Simulation summary

AgMgSb (P4/nmm), lattice parameters set to KMgSb values / DFT-PBEsol (remark: doubtful) / average DOS within approximately ±0.2 eV of the Fermi level 0.202 states/eV per atom
TaCdSe₂ (P6̄m2) / DFT-r2SCAN / minimum optical phonon frequency ω_min at the Γ point (imaginary modes negative) 20.55 1/cm
wurtzite ZnS, [112̄0], [11̄00] shear strain component = +1.2% / DFT-PBE / minimum optical phonon frequency ω_min at the Γ point (imaginary modes negative) 67.27 1/cm
CuAu-I GaAlAs₂ / PET-MAD-S 1.6 (machine-learned potential) / volume 22.9 A^3/atom
BaSrHfTiO6 (P4/nmm) / DFT-PBE / volume 13.7 A^3/atom
Na4TiCrO6 (C2/c) / DFT-r2SCAN / highest spin moment of any atom 2.090 μ_B
AgCrS2 (R3m), +1% uniaxial strain along [0001] / PBE+U / highest spin moment of any atom 3.127 μ_B; vs experimental value: unstrained AgCrS2 (R3m): ordered moment 2.66 μB (for Cr, 1.5 K, neutron powder diffraction)
HfWO₅ (I4mm) / PET-OMat-S (machine-learned potential) / minimum optical phonon frequency ω_min at the Γ point (imaginary modes negative) -169.4 1/cm
WMoP₂Br₂ (P6̄m2) / PBE+D3(BJ) (remark: doubtful: the average over energy may be far from the value at the Fermi level itself, and can even change the other way) / average DOS within approximately ±0.2 eV of the Fermi level 0.795 states/eV per atom
TiW4Ru5 (P4/mmm), +2.4% biaxial strain in the (001) plane / revTPSS / average DOS within approximately ±0.2 eV of the Fermi level 0.879 states/eV per atom / half-trace of the in-plane stress tensor (compression negative) 9.416 GPa
W₂MoO₉ (Cmmm), -1.2% uniaxial deformation along [010] / DFT-PBEsol / volume 14.9 A^3/atom
Na₂PtO₂ (Immm), (001) biaxial strain, ε = -2.4% / DFT-PBEsol / electron band mass 0.82 m₀
AgLiCl₂ (R3̄m) / DFT-PBEsol / volume 18.4 A^3/atom
CaCd₂As₂ (P3̄m1), -1.5% biaxial strain in (0001), no Poisson relaxation / LDA (VWN) (remark: doubtful: the gap is so narrow that the bands may be crossed or inverted) / computed E_g (direct) 0.080 eV
Sn3SiO8 (Cmmm), Pmmm order with 50% unlike pairs / WC / computed energy gap 0.75 eV
CaCr₃O₇ (Pmmn) / PBE+U / cell length a 5.382 Å / lattice constant b 10.61 Å / length of lattice vector c 5.062 Å
LiGaAsCl (I2₁2₁2₁), 1.5 GPa / DFT-PBE (remark: doubtful) / ε_∞ (isotropic average) 6.411
double perovskite LiLa₂RuO₆, +1.5% uniaxial deformation along [010] / DFT-PBE (remark: not the ground state) / highest spin moment of any atom 1.474 μ_B / strain-induced change in total energy 0.652 meV atom⁻¹ / uniaxial normal stress (compression negative) 1.085 GPa; vs experimental value: unstrained LiLa2RuO6 (P21/c): ordered moment 2.2 μB (for Ru, give or take 0.2, by neutron diffraction)
GaAlO3 (R3m), -2% biaxial strain in the (0001) plane / TPSS / m_h* (harmonic average over directions) 0.823 m₀ / strain-induced change in total energy 13.89 meV atom⁻¹ / half-trace of the in-plane stress tensor (compression negative) -10.81 GPa
ThSi (P63/mmc) / DFT-r2SCAN / volume 33.9 A^3/atom; vs experimental value: ThSi (Pnma): volume 24.08 Å³/atom (diffraction)
Ta₂O₅ (Pmmn), (100) biaxial strain, ε = +1% / DFT-PBEsol / volume 14.0 A^3/atom; vs experimental value: unstrained Ta2O5 (Pmmm): volume 12.73 Å³/atom (diffraction)
SiO2 (P6222), +0.5% biaxial strain in the (0001) plane / PBE0@PBE / computed energy gap 8.20 eV; vs experimental value: unstrained SiO2 (phase not stated): band gap 9.0 eV (300 K)
Al4SbP3 (P-43m) / DFT-PBEsol / cell length a 5.635 Å / calculated density 2.993 g/cc / mean nearest-neighbor separation 2.421 Å
cubic NbC / DFT-PBE (remark: without LO-TO splitting) / maximum zone-center phonon frequency (no LO-TO splitting) 511 1/cm; vs experimental value: zone-centre TO phonon 17 THz (zone-centre optical mode, TO and LO not distinguished)
BeSc2P2Te (P-6m2) / DFT-PBE / minimum optical phonon frequency ω_min at the Γ point (imaginary modes negative) 62.48 1/cm
InGa₃Al₂N₆ (R3), (0001) biaxial strain, ε = -1.5% / DFT (LDA) / m_h* (harmonic average over directions) 0.521 m₀
ferroelectric LiTaO3 (R3c), +1.2% biaxial strain in the (0001) plane / PBEsol0 / computed E_g (direct) 6.032 eV; vs experimental value: unstrained LiTaO3 (R3c): smallest direct gap 4.9 eV (298 K)
Sn₄Se₃S₅ (Cm), +2.25% biaxial strain in (001), no Poisson relaxation / PET-MAD-S 1.6+D3(BJ) (machine-learned potential) / strain-induced change in total energy 11.77 meV atom⁻¹ / half-trace of the in-plane stress tensor (compression negative) 3.313 GPa
Ca₂Mg₄AsBi₃ (Cm), -2.4% uniaxial deformation along [001] / DFT-PBE / m_h* (harmonic average over directions) 0.125 m₀ / strain-induced change in total energy 3.212 meV atom⁻¹ / uniaxial normal stress (compression negative) -1.463 GPa
Hf₃TiO₈ (P4̄m2), 12 GPa / PBE0 / computed energy gap 4.60 eV
TiMoIr₃Co₃ (P4̄m2) / DFT-PBEsol / cell length a 3.712 Å / length of lattice vector c 7.403 Å / calculated density 14.60 g/cc / mean nearest-neighbor separation 2.598 Å / smallest first-neighbour distance of iridium 2.583 Å / longest Ir bond length in the first coordination shell 2.660 Å
SnGe3Se4 (Cm) / PET-OMat-S (machine-learned potential) (remark: doubtful: it includes the strain energy of another functional's geometry) / enthalpy of formation -0.27 eV/atom